First-principles data

Task: estimate the PW91 result for orthorhombic Sr$_{2}$SnNbO$_{6}$ (strontium tin niobium oxide) (Pmm2).
Answer: volume 14.3 Å³/atom

Q: What does GGA-PBEsol give for tetragonal WO$_{3}$ (tungsten oxide) (P$\bar{4}$2$_{1}$m)?
A: The volume is 13.7 Å³/atom.
When WO3 (P21/c) is measured, the volume is 13.22 Å³/atom (diffraction).

Q: What does PET-OMat-S (machine-learned potential) give for Zr5SnN6 (C2/m)?
A: The volume is 12.8 Å³/atom.

Q: What does GGA-PBEsol give for trigonal InGaAlSb$_{3}$ (indium gallium aluminum antimonide) (P3m1)?
A: The volume is 30.6 Å³/atom.

Task: estimate the SevenNet-0 (machine-learned potential) result for hexagonal W$_{2}$TaN$_{3}$ (tungsten tantalum nitride) (P$\bar{6}$m2).
Answer: volume 10.6 Å³/atom

Task: estimate the GGA-PBE result for cubic ordered Ba$_{0.5}$Sr$_{0.5}$ZrO$_{3}$ (Fm$\bar{3}$m).
Answer: volume 14.9 Å³/atom

Q: What does DFT-LDA give for orthorhombic B$_{4}$NPAs$_{2}$ (Pmm2) (external pressure of 3 GPa)?
A: The volume is 13.2 Å³/atom.

Task: estimate the PET-OMAD-S (machine-learned potential) result for trigonal ordered In$_{0.5}$Ga$_{0.5}$N (P3m1) ((11$\bar{2}$0) biaxial strain, ε = +3%).
Answer: volume 14.0 Å³/atom

Task: estimate the PET-OMat-S (machine-learned potential) result for rhombohedral ordered Cd$_{0.5}$Mg$_{0.5}$CS$_{3}$ (R$\bar{3}$).
Answer: volume 19.8 Å³/atom

Q: What does EAM (force field) give for TaMoCo6 (P4/mmm) (+1.5% biaxial strain in the (001) plane)?
A: The volume is 12.3 Å³/atom.

Q: What does EAM (force field) give for Al (external pressure of 8 GPa)?
A: The volume is 15.1 Å³/atom.
Measurements on Al (Fm-3m) at ambient pressure find a volume of 16.60 Å³/atom (diffraction).

Task: estimate the DFT-LDA result for monoclinic In$_{3}$Ga$_{3}$NAs$_{5}$ (Pm).
Answer: volume 22.5 Å³/atom

Q: What does GGA-PBEsol give for orthorhombic ordered Na$_{0.5}$Li$_{0.5}$FeF$_{3}$ (Amm2)?
A: The volume is 10.7 Å³/atom.

Task: estimate the GGA-PBEsol result for hexagonal GaAs (gallium arsenide) (P6$_{3}$/mmc) (external pressure of 4 GPa).
Answer: volume 18.1 Å³/atom
In experiments on GaAs (F-43m) at ambient pressure, the volume is 22.59 Å³/atom (diffraction).

Task: estimate the PET-OMat-S+D3(BJ) (machine-learned potential) result for monoclinic Ga$_{3}$Se$_{2}$S (Cm).
Answer: volume 23.6 Å³/atom

Q: What does GGA-PBEsol give for hexagonal ScAl$_{3}$C$_{3}$ (scandium aluminum carbide) (P6$_{3}$/mmc)?
A: The volume is 11.5 Å³/atom.
When it is measured, the volume is 11.68 Å³/atom (diffraction).